Computed values

formula & space group & system & method & remark & result & experimental value \\
\hline
W$_{4}$Mo & C2/m & biaxially strained by +2.4% in the (100) plane & PBE & - & volume per atom 16.4 Å³ per atom & - \\
FeTeSe & Pmn2$_{1}$ & - & PBE & doubtful: the gap is so narrow that the bands may be inverted & electron effective mass 1.24 m_e & - \\
wurtzite indium(III) nitride & - & biaxially strained by +3% in the (0001) plane & PBEsol & without LO-TO splitting & highest Γ-point phonon frequency 533 cm^-1 & InN (F-43m): highest zone-centre phonon 457 cm⁻¹ (film, Raman scattering) \\
W$_{3}$MoO$_{12}$ & P4 & biaxially strained by -0.5% in the (001) plane & HSE06@PBE & - & calculated energy band gap 2.40 eV & - \\